DFT-PBE gives CSi<sub>3</sub> (#31) a mean atomic volume of 14.9 A^3/atom. AM05 gives MnPd<sub>2</sub>Sb (#123) (alternating spin-up and spin-down (001) planes) a mean density of states in a window of roughly ±0.4 eV centred on E<sub>F</sub> of 0.508 states/eV per atom and a maximum local spin moment of 3.720 μB. In the lab, MnPd2Sb (Fm-3m) shows an ordered moment of 4.4 μB (for Mn, magnetic and neutron diffraction study). DFT-PBEsol gives TaNb3N4 (Pmm2) a unit-cell parameter a of 2.953 Å, a b of 11.22 Å, a c of 5.116 Å, a ρ<sub>calc</sub> of 10.10 g/cc and a mean nearest-neighbor separation of 2.190 Å. HSEsol predicts that In<sub>3</sub>GaSe<sub>3</sub>S (#156) ((0001) in-plane biaxial strain of +1.5%) has a calculated E<sub>g</sub>^dir of 0.760 eV.